When CdGeAs2 (I-42d) is measured, the highest zone-centre phonon is 274 cm⁻¹ (at room temperature, by Raman scattering, on a slice of an ingot). MACE-MPA-0+D3(BJ) (machine-learned potential) gives chalcopyrite CdGeAs2 (-1.5% [110] uniaxial strain) (remark: without LO-TO splitting) a highest Γ-point phonon frequency of 252 cm^-1.

PBEsol predicts that chalcopyrite MgSiAs2 ((001) biaxial strain, ε = -1.5%) has an E_strained − E_unstrained of 2.131 meV per atom and an avg. in-plane stress (+ = tension) of -0.997 GPa.

PBEsol predicts that Mn2BaSb2O [P4/mmm, tetragonal] (using the BaMn2As2O cell parameters) has a ⟨d_NN⟩ of 2.427 angstrom and a mean distance d_avg of the 4 nearest atoms from the Sb site of 2.625 angstrom.

HSE06 gives AuPtCaSr [C2, monoclinic] a calculated band gap of 0.00 eV.

PBEsol gives Au3AsS4 [Pmn21, orthorhombic] a mean atomic volume of 23.9 Å³/atom.

PBEsol+DMFT gives A15 V3Si [Pm-3n] (+0.8% uniaxial strain along [111]) a largest persistent d-electron local moment in the paramagnet of 0.288 Bohr magnetons, a maximum short-time (τ = 0) d-shell moment of 1.874 Bohr magnetons and a quasiparticle mass enhancement of 1.299.

r2SCAN+D3(BJ)-ATM gives LiNbO3-type TiZnO3 [R3c, rhombohedral] (-1.5% [0001] uniaxial strain) a mean atomic volume of 10.1 Å³/atom.

r2SCAN+SOC predicts that WSnCu6SeS7 [R3m, rhombohedral] has a mean atomic volume of 20.2 Å³/atom.